ScPt₂Ga (P6₃/mmc, no. 194)
functional: DFT (r2SCAN)
ρ: 12.29 g/cc
signed distance to the hull of all other phases (positive above): 7 meV/atom
atomization energy per atom: 5.66 eV atom⁻¹
density of states at the Fermi level: 0.59 per eV per atom

V₂OsBe₃ (P6₃/mmc, no. 194)
functional: DFT (r2SCAN)
net spin moment: 0.00 μB per atom

CaB₂C₆ (P6/mmm, no. 191)
functional: DFT (r2SCAN)
volume: 11.5 Å³/atom

Li₃RhPd (R3̄m, no. 166)
functional: DFT (r2SCAN)
ρ: 5.61 g/cc
signed distance to the hull of all other phases (positive above): 27 meV/atom
atomization energy per atom: 3.10 eV atom⁻¹
density of states at the Fermi level: 0.36 per eV per atom

KLiO (P63/mmc)
functional: DFT (r2SCAN)
E_form: -1.49 eV atom⁻¹

ThGaH (Cmcm)
functional: r2SCAN+rVV10
volume: 17.3 Å³/atom

TaWO5I (Cm)
functional: DFT (r2SCAN)
optical dielectric constant: 5.63

ScNbB3 (Cmcm)
functional: DFT (r2SCAN)
r2SCAN plasma frequency: 4.64 eV
line resistivity at 8 nm linewidth and 300 K (square cross-section, r2SCAN): 15.3 micro-ohm cm
phonon contribution to the resistivity at 77 K (Ziman formula, r2SCAN meta-GGA): 0.60 micro-ohm cm
r2SCAN phonon-limited TCR at 300 K: 0.518 % per K
Drude mean free time of electrons at 300 K from the r2SCAN functional: 16.8 fs
resistivity anisotropy ρ_max/ρ_min (r2SCAN): 2.24

ThTeS (Pnma, no. 62)
functional: an independent-particle absorption spectrum (r2SCAN+rVV10, shifted to HSE06's gap)
photon energy at α = 1 × 10⁴ cm⁻¹: 1.76 eV
IPA optical dielectric constant: 10.65
variation of the optical absorption onset with polarisation: 0.16 eV
theoretical absorption onset offset E_onset − Eg: 1.05 eV

α-HC(NH₂)₂SnI₃ (Amm2, no. 38)
functional: r2SCAN+rVV10
E_form: -0.37 eV atom⁻¹

Li₃Ni₄FeO₈ (I4/mmm, no. 139)
functional: r2SCAN+U
volume: 8.6 Å³/atom

CdI2-type RhTe₂
functional: r2SCAN+rVV10
hyperbolic window width ΔE: 0.00 eV
chroma C*: 1
CIELAB L*: 79
a* value: -1
b* (yellowness/blueness): -1
minimum plasma frequency over polarization directions: 4.31 eV

TiRu₃B (Pm3̄m, no. 221)
functional: DFT (r2SCAN)
volume: 13.1 Å³/atom

CsCuO₂ (Cmcm, no. 63)
functional: hybrid DFT (HSE06)
volume: 22.1 Å³/atom
expt.: volume 21.59 Å³/atom (diffraction)

LiZn₄P₃ (R3m, no. 160)
functional: LAK
net spin moment: 0.00 μB per atom

vacancy-ordered double perovskite Cs₂ZrI₆
functional: r2SCAN, of the electrons alone, at long wavelengths
refr. index: 1.981
optical anisotropy Δn: 0.000

SnNbS₂ (P6̄m2, no. 187)
functional: DFT (PBEsol)
volume: 20.4 Å³/atom
expt.: SnNbS2 (P63/mmc): volume 20.78 Å³/atom (diffraction)

Na₂Ti(BO₃)₂ (R3̄, no. 148)
functional: DFT (r2SCAN)
net spin moment: 0.00 μB per atom

BaBe₂(PO₄)₂ (C2/c, no. 15)
functional: DFT (r2SCAN)
ρ: 3.38 g/cc
signed distance to the hull of all other phases (positive above): 55 meV/atom
atomization energy per atom: 5.88 eV atom⁻¹
expt.: BaBe2(PO4)2 (minjiangite, P6/mmm): density 3.49 g/cm³ (single crystal, calculated from X-ray cell)

Sr₃(BO₃)₂ (R3̄c, no. 167)
functional: DFT (r2SCAN)
DOS effective mass of electrons mde: 0.49 m_0
lightest principal electron mass: 0.36 m_0
electron effective mass in the heaviest direction: 0.58 m_0
energy of the next band above the CBM at the same k-point, relative to the CBM: 1.20 eV
density of states effective mass of holes mdh: 5.74 m_0
hole effective mass in the lightest direction: 1.96 m_0

Na₂BeCl₄ (Pna2₁, no. 33)
functional: DFT (r2SCAN)
net spin moment: 0.00 μB per atom

BaIn₃Ge (I4mm, no. 107)
functional: r2SCAN, from the optical spectrum
free-carrier plasma frequency ωp: 4.05 eV

anti-CdI2-type Ti₂O (P3̄m1, no. 164)
functional: DFT (PBEsol)
ratio of the resistivity along the least conductive direction to that along the most conductive: 2.38
e-ph-limited resistivity at 300 K, minimised over current direction: 14.02 micro-ohm cm
square-wire resistivity ρ (w = 8 nm, T = 300 K): 25.0 micro-ohm cm

TiSnO₄ (P2/c, no. 13), gap: HSE06, wavelength: 589, thickness: 500
functional: r2SCAN with independent particles and HSE06's gap, at long wavelengths
long-wavelength refractive index (IPA): 2.17
static birefringence Δn (IPA): 0.059

Na2SnO2 (C2/c)
functional: the Bethe-Salpeter equation (on r2SCAN's bands)
BSE binding energy of the lowest singlet exciton: 0.587 eV
E(first bright exciton) − E(S1): 0.000 meV
energy difference ΔE between the first non-dark singlet state and the lowest singlet state: 0.000 meV
first bright exciton's total oscillator strength: 3.24 per nm³
first bright exciton's oscillator strength in its most strongly absorbed polarisation: 9.7 per nm³
singlet–triplet exchange splitting of the lowest exciton: 362.2 meV

AgMgF₅ (C2/c, no. 15), gap: G0W0, wavelength: 589, thickness: 500
functional: r2SCAN with independent particles and G0W0's gap, at 589 nm
refractive index n at 589 nm (below the direct band gap): 1.66
Δn at 589 nm (for hν < direct Eg): 0.354

TaCrH₃ (P4/nmm, no. 129)
functional: DFT (r2SCAN)
net spin moment: 0.00 μB per atom

TlBa₂PbO₆ (R3̄, no. 148)
functional: DFT (PBEsol)
ρ: 8.28 g/cc
density of states at the Fermi level: 0.53 per eV per atom

half-Heusler MgAuSn (F4̄3m, no. 216)
functional: anisotropic Eliashberg theory in r2SCAN
Tc (anisotropic Eliashberg, r2SCAN): 0.0 K

ZnGaSnP3 (Cc)
functional: hybrid DFT (HSE06)
theoretical smallest direct gap: 1.86 eV
ρ: 4.37 g/cc
signed distance to the hull of all other phases (positive above): 12 meV/atom

Li2HgSCl2 (Cmc21)
functional: r2SCAN+rVV10
ρ: 3.91 g/cc
signed distance to the hull of all other phases (positive above): 67 meV/atom
atomization energy per atom: 3.05 eV atom⁻¹

Zr₅Sn (P6̄m2, no. 187)
functional: a learned potential, which relaxed it where DFT didn't
MLIP-optimized volume: 22.47 Å³/atom
E_form (relaxed and evaluated with an ML potential): -0.136 eV atom⁻¹
MLIP hull distance at the MLIP-optimized geometry: 163 meV/atom